| crystal | symmetry | case | method | volume [Å³ per atom] | expt. |
|---|---|---|---|---|---|
| Tl2GeO3 | C2/c | - | hybrid DFT (HSE06) | 20.6 | - |
| antiperovskite Sr3SbN | Pm-3m | - | r²SCAN+rVV10 | 27.5 | - |
| molybdenum iron silicide (Mo20FeSi42) | P2 | - | DFT (r2SCAN) | 13.3 | - |
| Sr13Pd2 | P-1 | - | r²SCAN+rVV10 | 49.0 | - |
| cesium barium calcium hydride (Cs4BaCaH8) | P4/nmm | - | DFT (r2SCAN) | 25.0 | - |
| lithium amide | P-42_1m | - | vdW-DF3-opt2 | 7.5 | LiNH2 (I-4): volume = 8.13 Å³/atom (diffraction) |
| BaCe4O6 | Cmcm | - | DFT (PBEsol) | 15.8 | - |
| calcium vanadium oxide (Ca4V2O9) | P-1 | - | r²SCAN+U | 15.2 | - |
| hafnium indium carbide (Hf2In2C) | P6_3/mmc | - | DFT (r2SCAN) | 19.4 | - |
| NaBa2Sr2SiS4 | P-42m | - | DFT (r2SCAN) | 29.6 | - |
| YPt5In2 | I4/mmm | - | DFT (r2SCAN) | 17.4 | - |
| Be7H4Te5 | P1 | - | r²SCANh | 17.1 | - |
| rubidium tin phosphide (RbSnP) | P6_3mc | - | DFT (r2SCAN) | 31.6 | - |
| potassium tin oxide (K2Sn2O3) | I2_13 | - | DFT (r2SCAN) | 20.9 | K2Sn2O3 (R-3m): volume = 21.28 Å³/atom (diffraction) |
| Ta6Nb5V3B8C8 | Cm | - | DFT (r2SCAN) | 10.4 | - |
| CaSn2As2 | R-3m | no spin | r²SCAN+rVV10 | 25.9 | - |
| Rb3(SH)2(SeH) | P2_1/c | - | r²SCAN+rVV10 | 26.5 | - |
| wurtzite-derived zinc titanium nitride | - | - | DFT (r2SCAN) | 12.0 | - |
| potassium bismuth protactinium oxide (K2BiPaO6) | Fm-3m | - | DFT (r2SCAN) | 15.5 | - |
| tin(II) telluride | I4/m | - | r²SCANh | 36.1 | SnTe (Fm-3m): volume = 31.11 Å³/atom (diffraction) |
| ThMg2TlP2N | P4/nmm | - | r²SCAN+rVV10 | 21.2 | - |
| sodium iron titanium oxide (NaFeTiO4) | Pmc2_1 | - | r²SCAN+U | 10.4 | - |
| Ca43Sc6Al17 | P1 | - | DFT (r2SCAN) | 31.2 | - |
| KSb3O8 | P-3m1 | - | hybrid DFT (HSE06) | 16.1 | - |
| cesium copper phosphide (CsCu4P2) | R-3m | - | DFT (r2SCAN) | 18.0 | - |
| intermetallic Y5Pd2Au | I4/mcm | - | DFT (r2SCAN) | 24.9 | - |
| BeSi4O9 | C2 | - | HSEsol | 11.7 | - |
| Ni7Pd3Au2 | P-1 | - | DFT (r2SCAN) | 13.1 | - |
| Hf2Zr6B5AsN4 | P6_3/mmc | - | DFT (r2SCAN) | 12.4 | - |
| potassium magnesium aluminum nitride (KMgAl3N4) | P-1 | - | hybrid DFT (HSE06) | 11.9 | - |
| indium niobium oxide (InNbO3) | R-3 | - | r²SCAN+rVV10 | 16.8 | - |
| SrCd3B8O16 | P63 | - | DFT (r2SCAN) | 8.9 | - |